Simulation summary

Compound  Space group  Case  Functional  Volume [Å³/atom]  measured
Ru2Pt  P-3m1  -  DFT (PBE)  14.4  -
Ti2SiGe  Pmmm  -  optB88-vdW  15.7  -
Sn2CdCuO6  R3  -  DFT (PBE)  12.6  -
HfLi8O6  R-3  -  DFT (PBE)  9.0  -
Cs2HgF4  I4/mmm  at 2 GPa  DFT (PBEsol)  21.0  -
silicon carbide  P3m1  -  WC  10.5  SiC (R3m): volume = 10.35 Å³/atom (diffraction)
PdAuSn8  C222  -0.8% biaxial strain in the (010) plane  DFT (PBEsol)  23.9  -
PbSi4C5  P3m1  -  PET-OMAD-S (machine-learned potential)  11.7  -
AlGa3NAs3  Pm  -  DFT (PBEsol)  19.3  -
SnSSe  R3m  +1.6% uniaxial strain along [1-100]  DFT (LDA)  24.1  -
In2B3NAs4  R3m  -  DFT (PBEsol)  15.9  -
Al3B5N8  Pmm2  -  DFT (LDA)  10.0  -